compound  method  RPA equilibrium volume [Å^3/atom]  experimental value
B2 PtSc  the RPA on the volume (on r2SCAN's orbitals)  17.66  volume = 17.45 Å³/atom (diffraction)